Formula	Symmetry	System	Method	Cell volume per atom [Å³/atom]	measured
C11b Cr2Al	I4/mmm	-	DFT-LDA	12	-
BiCl6K2Li	P4/mmm	-	DFT (PBE)	32	-
Cl6Rb2W	Fm-3m	at a pressure of 0.5 GPa	r2SCAN meta-GGA	27	Cl6Rb2W (Fm-3m) at ambient pressure: volume 27.42 Å³/atom (293 K, diffraction)
O18Pb2V6Zr	P1	-	PBE+U	12	-
PdSi	P213	-	PET-MAD-S 1.6 (machine-learned potential)	14	PdSi (Pnma): volume 14.65 Å³/atom (diffraction)
KNaNb2O6	R3	-	MACE-MPA-0 (machine-learned potential)	13	-
CuAu-ordered GaAlN2	P-4m2	-	rSCAN	11	-
PdTe2	P-3m1	-	PET-OMAD-S (machine-learned potential)	24	volume 23.90 Å³/atom (113 K, diffraction)
Al8As3P2Sb3	P3m1	[0001] axis strained uniaxially by -1.2%	PET-MAD-S 1.6 (machine-learned potential)	24	-
SnGa2O4	Ama2	-	DFT-LDA	14	-
InO4ScZn	R3m	[11-20] axis strained uniaxially by -1.6%	SevenNet-l3i5+D3(BJ) (machine-learned potential)	13	-
Al2RhRu3Ti2	P4/mmm	+1% isotropic strain within the (001) plane	PET-OMAD-S (machine-learned potential)	14	-
SnGe3	P-3m1	-	DFT (PBE)	27	-
CuAu-ordered In0.5Ga0.5Sb	-	-	PET-MAD-S 1.6 (machine-learned potential)	32	-
NiAs-type MoN	P63/mmc	-1% uniaxial strain along [1-100]	MACE-MPA-0 (machine-learned potential)	10	unstrained MoN (P63mc): volume 10.01 Å³/atom (diffraction)
Cu2HgSnO4	I-42m	-	DFT (PBE)	15	-
orthorhombic Sb2Se3	Pnma	+1% isotropic strain within the (100) plane	PBE+D3(BJ)	27	unstrained Sb2Se3 (Pnma): volume 26.92 Å³/atom (diffraction)
AlBi2O6Ti	P4/mmm	-	r2SCAN meta-GGA	11	-
ordered Mg0.5Zn0.5O	R-3m	+2.25% isotropic strain within the (0001) plane	rigid-ion Morse (force field)	10	-
GeSnSSe	R3m	at 2 GPa	PET-MAD-S 1.6 (machine-learned potential)	23	-
GaInO3	R-3	-	DFT (PBEsol)	11	GaInO3 (P63/mmc): volume 11.42 Å³/atom (diffraction)
MoReS8W2	P3m1	+0.8% isotropic strain within the (11-20) plane	PBE+D3(BJ)	17	-
N6Ti2W3Zr	P3m1	-	r2SCAN meta-GGA	10	-
LiGaGe	P63mc	-	rSCAN	17	volume 17.07 Å³/atom (diffraction)
Co3B	P-3m1	-	PET-OMat-S (machine-learned potential)	10	Co3B (Pnma): volume 9.54 Å³/atom (diffraction)
As2LiMnO7	C2	-	PBE+U	12	-
Bi2Sc2Se3Te3	Cm	at 3 GPa	PBE+D3(BJ)	25	-
L10 AgAu	-	-	EAM (force field)	17	-
high quartz (O2Si)	-	+0.5% isotropic strain within the (0001) plane	DFT (PBEsol)	14	unstrained O2Si (P6222): volume 13.23 Å³/atom (diffraction)
C2Ca	I4/mmm	-	PET-OMat-S (machine-learned potential)	16	C2Ca (P-1): volume 16.32 Å³/atom (diffraction)
Au2Cu2InSb	I4mm	-	DFT (PBE)	19	-
CaCeZr2O7	Imma	+1.5% biaxial strain in the (100) plane	MACE-MPA-0 (machine-learned potential)	14	-